Computed values

Task: estimate the PBEsol result for ScGaN₂ (R3̄m, rhombohedral) (+1% biaxial strain in the (0001) plane).
Answer: lattice parameter a 3.136 Å, unit cell dimension c 14.68 Å, crystallographic density Dx 5.684 g cm⁻³, mean distance to the closest neighbouring atom 2.174 Å, shortest Sc–neighbor distance in the first coordination shell 2.209 Å and maximum distance from Sc to its first-shell neighbors 2.209 Å

Q: What does PBEsol give for layered LiRhO₂ (-1% biaxial strain in the (0001) plane)?
A: The lattice parameter a is 3.020 Å, the unit cell dimension c is 14.05 Å, the crystallographic density Dx is 6.371 g cm⁻³, the mean distance to the closest neighbouring atom is 2.075 Å, the shortest O–neighbor distance in the first coordination shell is 2.049 Å and the maximum distance from O to its first-shell neighbors is 2.154 Å.
Experimentally, unstrained LiRhO2 (CsCl2I type, R-3m) has a = 3.02, c = 14.3 Å.

Q: What does PBEsol give for hcp Cd (P63/mmc)?
A: The lattice parameter a is 2.965 Å, the unit cell dimension c is 5.486 Å, the crystallographic density Dx is 8.936 g cm⁻³ and the mean distance to the closest neighbouring atom is 2.965 Å.
When it is measured, a = 2.98, c = 5.63 Å (hcp, 298 K) and the density is 8650 kg/m³ (hcp, 293 K).

Q: What does r2SCAN give for Cs₂AgSbCl₆ double perovskite (at 4 GPa)?
A: The lattice parameter a is 10.34 Å, the crystallographic density Dx is 4.259 g cm⁻³, the mean distance to the closest neighbouring atom is 2.794 Å, the shortest Sb–neighbor distance in the first coordination shell is 2.590 Å, the maximum distance from Sb to its first-shell neighbors is 2.590 Å and the relative change in volume ΔV/V0 is -9.700 %.
Experimentally, Cs2AgSbCl6 (Fm-3m) at ambient pressure has a = 10.701 Å (powder X-ray diffraction).

Task: estimate the PBEsol result for bcc Ba (at 1.5 GPa).
Answer: lattice parameter a 4.667 Å, crystallographic density Dx 4.486 g cm⁻³, mean distance to the closest neighbouring atom 4.042 Å, shortest Ba–neighbor distance in the first coordination shell 4.042 Å, maximum distance from Ba to its first-shell neighbors 4.042 Å and relative change in volume ΔV/V0 -12.62 %
As measured, Ba (bcc, Im-3m) at ambient pressure has a = 5.01 Å (298 K) and a density of 3.6 g/cm³ (293 K).

Task: estimate the PBEsol result for LaCu₂ (P6/mmm, hexagonal) (at 5 GPa).
Answer: lattice parameter a 4.225 Å, unit cell dimension c 3.610 Å, crystallographic density Dx 7.916 g cm⁻³, mean distance to the closest neighbouring atom 2.638 Å, shortest Cu–neighbor distance in the first coordination shell 2.439 Å and maximum distance from Cu to its first-shell neighbors 2.439 Å
When LaCu2 (P6/mmm) at ambient pressure is measured, a = 4.345, c = 3.819 Å (diffraction).

Q: What does PBEsol give for cubic Laves phase YNi₂?
A: The lattice parameter a is 7.066 Å, the crystallographic density Dx is 7.768 g cm⁻³ and the mean distance to the closest neighbouring atom is 2.642 Å.
Measurements on it find a = 7.188 Å (MgCu2 type (C15)).

Task: estimate the r2SCAN result for L11 PtCu.
Answer: lattice parameter a 2.715 Å, unit cell dimension c 12.82 Å, crystallographic density Dx 15.74 g cm⁻³, mean distance to the closest neighbouring atom 2.650 Å, shortest Cu–neighbor distance in the first coordination shell 2.650 Å and maximum distance from Cu to its first-shell neighbors 2.715 Å
Experiment gives it a = 2.7, c = 12.9 Å (L1_1 (rhombohedral, ordered)). Experiment gives PtCu (hongshiite, R-3m) a density of 15.75 g/cm³.

Task: estimate the PBEsol result for rocksalt HfN (Fm3̄m, cubic).
Answer: lattice parameter a 4.490 Å, crystallographic density Dx 14.12 g cm⁻³, mean distance to the closest neighbouring atom 2.245 Å and mean N–neighbor distance (6 nearest neighbors) 2.245 Å
Experiment gives HfN (Fm-3m) a = 4.521 Å (rocksalt, diffraction) and a density of 14 g/cm³.

Q: What does PBEsol give for zincblende InP (at 8 GPa)?
A: The lattice parameter a is 5.689 Å, the crystallographic density Dx is 5.259 g cm⁻³, the mean distance to the closest neighbouring atom is 2.464 Å, the shortest P–neighbor distance in the first coordination shell is 2.464 Å, the maximum distance from P to its first-shell neighbors is 2.464 Å and the relative change in volume ΔV/V0 is -9.120 %.
Measurements on InP (F-43m) at ambient pressure find a density of 4.78 g/cm³ (single crystal, 298 K). Measurements on InP (cubic, F-43m) at ambient pressure find a = 5.869 Å.

Q: What does PBEsol give for Nb₂C (P3̄m1, trigonal)?
A: The lattice parameter a is 3.110 Å, the unit cell dimension c is 4.947 Å, the crystallographic density Dx is 7.927 g cm⁻³, the mean distance to the closest neighbouring atom is 2.180 Å, the shortest Nb–neighbor distance in the first coordination shell is 2.180 Å and the maximum distance from Nb to its first-shell neighbors is 2.180 Å.
As measured, it has a = 3.128, c = 4.974 Å (Mo2C type, pseudohexagonal) and a density of 7.85 g/cm³ (Mo2C type, x-ray).

Q: What does PBEsol give for GaAl₂As₃ (I4̄m2, tetragonal)?
A: The lattice parameter a is 4.026 Å, the unit cell dimension c is 17.02 Å, the crystallographic density Dx is 4.195 g cm⁻³ and the mean distance to the closest neighbouring atom is 2.461 Å.

Task: estimate the PBEsol result for CuInTe₂ (I4̄2d, tetragonal) (at 6 GPa).
Answer: lattice parameter a 5.995 Å, unit cell dimension c 12.00 Å, crystallographic density Dx 6.677 g cm⁻³, mean distance to the closest neighbouring atom 2.537 Å, shortest Cu–neighbor distance in the first coordination shell 2.471 Å and maximum distance from Cu to its first-shell neighbors 2.471 Å
In experiments on CuInTe2 (chalcopyrite, I-42d) at ambient pressure, the density is 6.1 g/cm³. In experiments on CuInTe2 (I-42d) at ambient pressure, a = 6.193, c = 12.423 Å (polycrystal, powder XRD).

Task: estimate the PBEsol result for β-PbF₂ (at 15 GPa).
Answer: lattice parameter a 5.623 Å, crystallographic density Dx 9.161 g cm⁻³, mean distance to the closest neighbouring atom 2.435 Å, shortest F–neighbor distance in the first coordination shell 2.435 Å, maximum distance from F to its first-shell neighbors 2.435 Å and relative change in volume ΔV/V0 -13.07 %
In the lab, PbF2 (fluorite, Fm-3m) at ambient pressure shows a density of 7.763 g/cm³ (single crystal, 291 K). In the lab, PbF2 (β, fluorite type, Fm-3m) at ambient pressure shows a = 5.927 Å.

Q: What does r2SCAN give for SrZn₂Sb₂ (P3̄m1, trigonal) (+1.5% biaxial strain in the (0001) plane)?
A: The lattice parameter a is 4.575 Å, the unit cell dimension c is 7.655 Å, the crystallographic density Dx is 5.528 g cm⁻³, the mean distance to the closest neighbouring atom is 2.860 Å, the shortest Sr–neighbor distance in the first coordination shell is 3.363 Å and the maximum distance from Sr to its first-shell neighbors is 3.363 Å.
Experiment gives unstrained SrZn2Sb2 (P-3m1) a = 4.503, c = 7.721 Å (polycrystal).

Task: estimate the PBEsol result for hcp Mg (P63/mmc).
Answer: lattice parameter a 3.169 Å, unit cell dimension c 5.171 Å, crystallographic density Dx 1.795 g cm⁻³ and mean distance to the closest neighbouring atom 3.167 Å
When Mg (P63/mmc) is measured, a = 3.209, c = 5.21 Å (hcp, 298 K) and the density is 1.74 g/cm³ (HCP, 298 K).

Q: What does PBEsol give for delafossite CuGaO₂ (R3̄m, rhombohedral)?
A: The lattice parameter a is 2.974 Å, the unit cell dimension c is 17.14 Å, the crystallographic density Dx is 6.271 g cm⁻³ and the mean distance to the closest neighbouring atom is 1.882 Å.
When it is measured, a = 3.028, c = 17.112 Å (diffraction) and the density is 6.034 g/cm³ (X-ray).

Task: estimate the PBEsol result for wurtzite InN (P6₃mc, hexagonal) (-3% biaxial strain in the (0001) plane).
Answer: lattice parameter a 3.425 Å, unit cell dimension c 5.837 Å, crystallographic density Dx 7.215 g cm⁻³, mean distance to the closest neighbouring atom 2.124 Å, shortest N–neighbor distance in the first coordination shell 2.124 Å and maximum distance from N to its first-shell neighbors 2.142 Å
In experiments on unstrained InN (wurtzite, P63mc), a = 3.54 Å (298 K) and the density is 6.88 g/cm³ (300 K).

Task: estimate the PBEsol result for rocksalt CaO (Fm3̄m, cubic) (at 20 GPa).
Answer: lattice parameter a 4.566 Å, crystallographic density Dx 3.912 g cm⁻³, mean distance to the closest neighbouring atom 2.283 Å, shortest O–neighbor distance in the first coordination shell 2.283 Å, maximum distance from O to its first-shell neighbors 2.283 Å and relative change in volume ΔV/V0 -12.17 %
In the lab, CaO (Fm-3m) at ambient pressure shows a density of 3.345 g/cm³ (298 K). In the lab, CaO (face-centred cubic, Fm-3m) at ambient pressure shows a = 4.81 Å.

Task: estimate the PBEsol result for InGaN₂ (R3m, rhombohedral) (+2.4% uniaxial strain along [0001]).
Answer: lattice parameter a 3.332 Å, unit cell dimension c 16.94 Å, crystallographic density Dx 6.499 g cm⁻³, mean distance to the closest neighbouring atom 2.005 Å, shortest In–neighbor distance in the first coordination shell 2.116 Å and maximum distance from In to its first-shell neighbors 2.195 Å

Task: estimate the PBEsol result for YAlN₂ (P3m1, trigonal).
Answer: lattice parameter a 3.460 Å, unit cell dimension c 5.439 Å, crystallographic density Dx 4.239 g cm⁻³, mean distance to the closest neighbouring atom 1.978 Å, shortest Y–neighbor distance in the first coordination shell 2.140 Å and maximum distance from Y to its first-shell neighbors 2.328 Å

Task: estimate the PBEsol result for Ni₃AgIn₂ (P6̄m2, hexagonal).
Answer: lattice parameter a 5.113 Å, unit cell dimension c 4.324 Å, crystallographic density Dx 8.713 g cm⁻³ and mean distance to the closest neighbouring atom 2.568 Å

Task: estimate the PBEsol result for α-AlF₃ (remark: doubtful).
Answer: lattice parameter a 4.940 Å
Experiment gives AlF3 (R-3c) a = 4.92 Å (hexagonal).

Task: estimate the PBEsol result for LaAgSb₂ (P4/nmm, tetragonal) (at 8 GPa).
Answer: lattice parameter a 4.282 Å, unit cell dimension c 10.13 Å, crystallographic density Dx 8.764 g cm⁻³, mean distance to the closest neighbouring atom 2.938 Å, shortest Ag–neighbor distance in the first coordination shell 2.794 Å and maximum distance from Ag to its first-shell neighbors 3.028 Å
Experimentally, LaAgSb2 (tetragonal ZrCuSi2-type, P4/nmm) at ambient pressure has a = 4.391, c = 10.848 Å (powder XRD).